How well do first-principles methods describe CdV2O(PO4)2 (Pnma)?

Volume
- calculated, r²SCAN+U: 11.77 Å³/atom
- lab: 11.70 Å³/atom (diffraction)